{"formula": "Cr3NiAl4", "sg": "P4/mmm", "xc": "PET-OMat-S (machine-learned potential)", "shear modulus (Hill average) [GPa]": 71.69, "Young's modulus (Hill average) [GPa]": 179.6, "elastic constant C11 [GPa]": 180.4, "elastic constant C12 [GPa]": 81.91, "elastic constant C13 [GPa]": 100.6, "elastic constant C33 [GPa]": 161.8}
{"formula": "InAlPSb", "sg": "P3m1, No. 156", "xc": "DFT-PBEsol", "shear modulus (Hill average) [GPa]": 28.46, "Young's modulus (Hill average) [GPa]": 73.49, "elastic constant C11 [GPa]": 100.2, "elastic constant C12 [GPa]": 42.15, "elastic constant C13 [GPa]": 30.53, "elastic constant C33 [GPa]": 121.6}
{"formula": "Fe2GaC", "sg": "P63/mmc", "xc": "SevenNet-0 (machine-learned potential)", "remark": "not the ground state", "shear modulus (Hill average) [GPa]": 40.16, "Young's modulus (Hill average) [GPa]": 109.8, "elastic constant C11 [GPa]": 210.7, "elastic constant C12 [GPa]": 126.4, "elastic constant C13 [GPa]": 98.42, "elastic constant C33 [GPa]": 179.7}
{"formula": "SrPdFeAs2", "sg": "F222, No. 22", "xc": "PET-OMat-S (machine-learned potential)", "shear modulus (Hill average) [GPa]": 21.06, "Young's modulus (Hill average) [GPa]": 54.57, "Poisson's ratio (Hill average)": 0.296, "longitudinal speed of sound in a polycrystal [km/s]": 3.313, "transverse speed of sound in a polycrystal [km/s]": 1.784, "elastic Debye temperature [K]": 218.2}
{"formula": "Zn6SSeTe4", "sg": "Cm, No. 8", "xc": "PET-MAD-S 1.6 (machine-learned potential)", "shear modulus (Hill average) [GPa]": 18.11, "Young's modulus (Hill average) [GPa]": 46.28, "Poisson's ratio (Hill average)": 0.278, "longitudinal speed of sound in a polycrystal [km/s]": 3.352, "transverse speed of sound in a polycrystal [km/s]": 1.860, "elastic Debye temperature [K]": 206.1}
{"formula": "Ti4NbC3N2", "sg": "R-3m, No. 166", "xc": "SevenNet-0 (machine-learned potential)", "shear modulus (Hill average) [GPa]": 139.1, "Young's modulus (Hill average) [GPa]": 357.2, "elastic constant C11 [GPa]": 454.1, "elastic constant C12 [GPa]": 182.8, "elastic constant C13 [GPa]": 196.6, "elastic constant C33 [GPa]": 421.8}
{"formula": "RbIF", "sg": "I4/mmm", "xc": "DFT-PBEsol", "shear modulus (Hill average) [GPa]": 5.82, "Young's modulus (Hill average) [GPa]": 15.91, "elastic constant C11 [GPa]": 29.87, "elastic constant C12 [GPa]": 7.00, "elastic constant C13 [GPa]": 13.58}
{"formula": "Ag5Cu", "sg": "P4/mmm, No. 123", "xc": "EAM (force field)", "shear modulus (Hill average) [GPa]": 32.85, "Young's modulus (Hill average) [GPa]": 89.63, "elastic constant C11 [GPa]": 167.2, "elastic constant C12 [GPa]": 67.33, "elastic constant C13 [GPa]": 98.63, "elastic constant C33 [GPa]": 126.8}
{"formula": "FeCo4Sn5", "sg": "P4/mmm, No. 123", "xc": "SevenNet-l3i5 (machine-learned potential)", "shear modulus (Hill average) [GPa]": 29.54, "Young's modulus (Hill average) [GPa]": 80.95, "elastic constant C11 [GPa]": 139.6, "elastic constant C12 [GPa]": 98.22, "elastic constant C13 [GPa]": 87.94, "elastic constant C33 [GPa]": 117.6}
{"formula": "In5AgSeS7", "sg": "R3m", "xc": "PET-OMat-S (machine-learned potential)", "shear modulus (Hill average) [GPa]": 18.35, "Young's modulus (Hill average) [GPa]": 49.81, "elastic constant C11 [GPa]": 94.22, "elastic constant C12 [GPa]": 45.94, "elastic constant C13 [GPa]": 36.31, "elastic constant C33 [GPa]": 99.35}
{"formula": "HfPdNi2Si4", "sg": "Pm, No. 6", "xc": "PET-OMat-S (machine-learned potential)", "shear modulus (Hill average) [GPa]": 55.87, "Young's modulus (Hill average) [GPa]": 148.1, "Poisson's ratio (Hill average)": 0.325, "longitudinal speed of sound in a polycrystal [km/s]": 5.313, "transverse speed of sound in a polycrystal [km/s]": 2.704, "elastic Debye temperature [K]": 374.5}
{"formula": "La4Ag2MgGa", "sg": "R-3m, No. 166", "xc": "PET-OMat-S (machine-learned potential)", "shear modulus (Hill average) [GPa]": 9.55, "Young's modulus (Hill average) [GPa]": 26.73, "elastic constant C11 [GPa]": 64.73, "elastic constant C12 [GPa]": 42.50, "elastic constant C13 [GPa]": 27.83, "elastic constant C33 [GPa]": 75.47}
{"formula": "Co2PtFe8", "sg": "C2/m", "xc": "MACE-MPA-0 (machine-learned potential)", "shear modulus (Hill average) [GPa]": 85.50, "Young's modulus (Hill average) [GPa]": 225.4, "Poisson's ratio (Hill average)": 0.318, "longitudinal speed of sound in a polycrystal [km/s]": 5.857, "transverse speed of sound in a polycrystal [km/s]": 3.024, "elastic Debye temperature [K]": 437.1}
{"formula": "Cd3Dy", "sg": "Fm-3m, No. 225", "xc": "MACE-MPA-0 (machine-learned potential)", "remark": "not the ground state", "shear modulus (Hill average) [GPa]": 29.08, "Young's modulus (Hill average) [GPa]": 75.03, "elastic constant C11 [GPa]": 84.15, "elastic constant C12 [GPa]": 47.33, "elastic constant C44 [GPa]": 39.51, "Poisson's ratio (Hill average)": 0.290}
{"formula": "MgPb4SSe4", "sg": "I4/m, No. 87", "xc": "PET-OMAD-S (machine-learned potential)", "shear modulus (Hill average) [GPa]": 24.37, "Young's modulus (Hill average) [GPa]": 62.82, "elastic constant C11 [GPa]": 108.5, "elastic constant C12 [GPa]": 31.07, "elastic constant C13 [GPa]": 11.23, "elastic constant C33 [GPa]": 122.5}
{"formula": "Y2NbCu6", "sg": "P6/mmm, No. 191", "xc": "PET-OMat-S (machine-learned potential)", "shear modulus (Hill average) [GPa]": 27.87, "Young's modulus (Hill average) [GPa]": 75.82, "elastic constant C11 [GPa]": 166.9, "elastic constant C12 [GPa]": 95.66, "elastic constant C13 [GPa]": 69.89, "elastic constant C33 [GPa]": 85.22}
{"formula": "LaBr3 (lanthanum(III) bromide)", "sg": "R-3, No. 148", "xc": "MACE-MPA-0+D3(BJ) (machine-learned potential)", "shear modulus (Hill average) [GPa]": 2.09, "Young's modulus (Hill average) [GPa]": 5.77, "elastic constant C11 [GPa]": 13.80, "elastic constant C12 [GPa]": 12.00, "elastic constant C13 [GPa]": 3.23, "elastic constant C33 [GPa]": 12.40}
{"formula": "Ga2Al4Sb3As3", "sg": "Cm, No. 8", "xc": "MACE-MPA-0 (machine-learned potential)", "shear modulus (Hill average) [GPa]": 26.81, "Young's modulus (Hill average) [GPa]": 69.45, "Poisson's ratio (Hill average)": 0.295, "Vickers hardness (empirical estimate) [GPa]": 4.049, "longitudinal speed of sound in a polycrystal [km/s]": 4.605, "transverse speed of sound in a polycrystal [km/s]": 2.483}
{"formula": "Co3PtCu4", "sg": "P2/m", "xc": "PET-OMat-S (machine-learned potential)", "shear modulus (Hill average) [GPa]": 66.84, "Young's modulus (Hill average) [GPa]": 176.6, "Poisson's ratio (Hill average)": 0.321, "longitudinal speed of sound in a polycrystal [km/s]": 4.851, "transverse speed of sound in a polycrystal [km/s]": 2.491, "elastic Debye temperature [K]": 362.2}
{"formula": "ScS2", "sg": "C2/m, No. 12", "xc": "DFT-PBEsol", "shear modulus (Hill average) [GPa]": 38.57, "Young's modulus (Hill average) [GPa]": 100.5, "Poisson's ratio (Hill average)": 0.302, "longitudinal speed of sound in a polycrystal [km/s]": 6.537, "transverse speed of sound in a polycrystal [km/s]": 3.479}
{"formula": "Hg2PbSiP4", "sg": "I-4, No. 82", "xc": "SG4", "shear modulus (Hill average) [GPa]": 30.10, "Young's modulus (Hill average) [GPa]": 78.92, "elastic constant C11 [GPa]": 96.79, "elastic constant C12 [GPa]": 55.84, "elastic constant C13 [GPa]": 57.19, "elastic constant C33 [GPa]": 92.02}
{"formula": "VNiGe", "sg": "P4/nmm, No. 129", "xc": "MACE-MPA-0 (machine-learned potential)", "shear modulus (Hill average) [GPa]": 38.60, "Young's modulus (Hill average) [GPa]": 107.3, "elastic constant C11 [GPa]": 194.3, "elastic constant C12 [GPa]": 141.1, "elastic constant C13 [GPa]": 140.9, "elastic constant C33 [GPa]": 231.6}
{"formula": "Ta2Fe3Ni4", "sg": "C2/m, No. 12", "xc": "SevenNet-l3i5 (machine-learned potential)", "shear modulus (Hill average) [GPa]": 48.93, "Young's modulus (Hill average) [GPa]": 133.3, "Poisson's ratio (Hill average)": 0.362, "longitudinal speed of sound in a polycrystal [km/s]": 4.469, "transverse speed of sound in a polycrystal [km/s]": 2.078, "elastic Debye temperature [K]": 300.7}
{"formula": "CCl2OS", "sg": "P2_1/c, No. 14", "xc": "r2SCAN+D3(BJ)", "shear modulus (Hill average) [GPa]": 5.14, "Young's modulus (Hill average) [GPa]": 12.93, "Poisson's ratio (Hill average)": 0.258}
{"formula": "YbYO4", "sg": "Cm", "xc": "MACE-MPA-0 (machine-learned potential)", "shear modulus (Hill average) [GPa]": 42.03, "Young's modulus (Hill average) [GPa]": 112.0, "Poisson's ratio (Hill average)": 0.333, "longitudinal speed of sound in a polycrystal [km/s]": 4.995, "transverse speed of sound in a polycrystal [km/s]": 2.501, "elastic Debye temperature [K]": 351.4}
{"formula": "La2AlLuO6", "sg": "Pm, No. 6", "xc": "MACE-MPA-0 (machine-learned potential)", "shear modulus (Hill average) [GPa]": 36.42, "Young's modulus (Hill average) [GPa]": 97.07, "Poisson's ratio (Hill average)": 0.333, "longitudinal speed of sound in a polycrystal [km/s]": 5.073, "transverse speed of sound in a polycrystal [km/s]": 2.541, "elastic Debye temperature [K]": 330.4}
{"formula": "cubic dimagnesium germanide", "lab value": "shear modulus 46.8 GPa (Voigt average from measured stiffnesses), C11 118 GPa (single crystal, 298 K, adiabatic), C12 23 GPa (sound velocities), C44 47 GPa (single crystal, 298 K, adiabatic)", "xc": "SevenNet-0 (machine-learned potential)", "shear modulus (Hill average) [GPa]": 20.10, "Young's modulus (Hill average) [GPa]": 52.88, "elastic constant C11 [GPa]": 76.39, "elastic constant C12 [GPa]": 33.46, "elastic constant C44 [GPa]": 19.24, "Poisson's ratio (Hill average)": 0.316}
{"formula": "Hg2Cd3Se4Te", "sg": "Imm2", "xc": "MACE-MPA-0 (machine-learned potential)", "shear modulus (Hill average) [GPa]": 13.25, "Young's modulus (Hill average) [GPa]": 35.58, "Poisson's ratio (Hill average)": 0.343, "longitudinal speed of sound in a polycrystal [km/s]": 3.000, "transverse speed of sound in a polycrystal [km/s]": 1.465, "elastic Debye temperature [K]": 154.7}
{"formula": "Sc5Ga3", "sg": "P4/mmm", "xc": "MACE-MPA-0 (machine-learned potential)", "remark": "doubtful: it relaxed to a cell whose proportions differ from the given one's by over 8%", "shear modulus (Hill average) [GPa]": 22.61, "Young's modulus (Hill average) [GPa]": 61.06, "elastic constant C11 [GPa]": 98.66, "elastic constant C12 [GPa]": 47.29, "elastic constant C13 [GPa]": 67.02, "elastic constant C33 [GPa]": 66.61}
{"formula": "Na2MnF6", "sg": "C2/m, No. 12", "case": "lattice parameters set to Ag2MnF6 values", "xc": "DFT-PBEsol", "shear modulus (Hill average) [GPa]": 14.61, "Young's modulus (Hill average) [GPa]": 37.09, "largest spin moment on one atom [μB]": 2.504, "Poisson's ratio (Hill average)": 0.270, "longitudinal speed of sound in a polycrystal [km/s]": 3.967, "transverse speed of sound in a polycrystal [km/s]": 2.228}
{"formula": "cubic caesium cadmium chloride", "xc": "DFT-r2SCAN", "shear modulus (Hill average) [GPa]": 17.38, "Young's modulus (Hill average) [GPa]": 44.94, "elastic constant C11 [GPa]": 64.93, "elastic constant C12 [GPa]": 21.84, "elastic constant C44 [GPa]": 15.04}
{"formula": "Ra2Sr2SiGe", "sg": "P-4m2, No. 115", "case": "lattice parameters set to Ba2Sr2SiGe values", "xc": "DFT-PBEsol", "shear modulus (Hill average) [GPa]": 11.23, "Young's modulus (Hill average) [GPa]": 29.57, "elastic constant C11 [GPa]": 40.81, "elastic constant C12 [GPa]": 25.73, "elastic constant C13 [GPa]": 13.70, "elastic constant C33 [GPa]": 54.42}